MACE-MPA-0+D3(BJ) (machine-learned potential) run on CsLiZnS2 (space group I-4m2) finished: cell volume per atom = 22.6 Å³/atom
PBEsol run on BaBO3 (space group P1), at 4.5 GPa finished: cell volume per atom = 13.7 Å³/atom
PBEsol run on Pd4S (space group P-42_1c), +2% uniaxial strain along [110] finished: cell volume per atom = 14.5 Å³/atom
r2SCAN run on NaLi2ScP2 (space group P-3m1) finished: cell volume per atom = 16.8 Å³/atom
HSE06 run on Cs4Au2BiSb (space group Amm2) finished: cell volume per atom = 44.2 Å³/atom
r2SCAN run on Lu3AsS2 (space group P-3m1) finished: cell volume per atom = 20.5 Å³/atom
PET-OMat-S (machine-learned potential) run on In3PSb2 (space group Pmm2) finished: cell volume per atom = 32.9 Å³/atom
PBEsol run on V4In2CO (space group P-3m1) finished: cell volume per atom = 13.2 Å³/atom
GFN1-xTB (tight binding) run on GeC (space group R-3m), +3% biaxial strain in the (10-10) plane finished: cell volume per atom = 13.5 Å³/atom
PBEsol run on LaTaO4 (space group I4_1/a), at 1.5 GPa finished: cell volume per atom = 13.6 Å³/atom; vs observed: LaTaO4 (Cmc21) at ambient pressure: volume 13.63 Å³/atom (diffraction)
r2SCAN+D3(BJ) run on SnWMoS6 (space group Cm), +2% uniaxial strain along [010] finished: cell volume per atom = 19.9 Å³/atom
r2SCAN run on ordered Mg0.4Cd0.4Hg0.2Te (space group Imm2), +0.8% biaxial strain in the (100) plane finished: cell volume per atom = 35.0 Å³/atom
GAM run on AlB2-type ZrB2 (space group P6/mmm) finished: cell volume per atom = 9.7 Å³/atom; vs observed: volume 10.18 Å³/atom (diffraction)
LDA run on KScS2 (space group P-3m1) finished: cell volume per atom = 21.6 Å³/atom; vs observed: KScS2 (R-3m): volume 22.76 Å³/atom (292 K, diffraction)
r2SCAN+SOC run on Tl2HSBr (space group P4mm) finished: cell volume per atom = 26.4 Å³/atom
PBEsol run on LaAgPdAu (space group Pmmm) finished: cell volume per atom = 20.3 Å³/atom
PET-OMat-S (machine-learned potential) run on RhPt2Sn (space group P4/mmm), -1.2% uniaxial strain along [110] finished: cell volume per atom = 16.2 Å³/atom
PET-OMAD-S (machine-learned potential) run on ordered In0.8Al0.2P0.2Sb0.8 (space group I-4m2) finished: cell volume per atom = 31.5 Å³/atom
GFN1-xTB (tight binding) run on B5N3PAs (space group Imm2), +1.5% biaxial strain in the (100) plane finished: cell volume per atom = 8.6 Å³/atom
r2SCAN run on LaAg2Ga2 (space group I4/mmm) finished: cell volume per atom = 21.1 Å³/atom
EAM (force field) run on D022 WNi3 finished: cell volume per atom = 11.8 Å³/atom
PBEsol run on In3PTe2 (space group I4/mmm) finished: cell volume per atom = 26.1 Å³/atom
PBEsol run on CaAuB (space group P-6m2) finished: cell volume per atom = 17.7 Å³/atom
PBEsol run on full-Heusler FeCo2Ga, +2.4% biaxial strain in the (001) plane finished: cell volume per atom = 11.4 Å³/atom; vs observed: unstrained FeCo2Ga (Fm-3m): volume 11.80 Å³/atom (diffraction)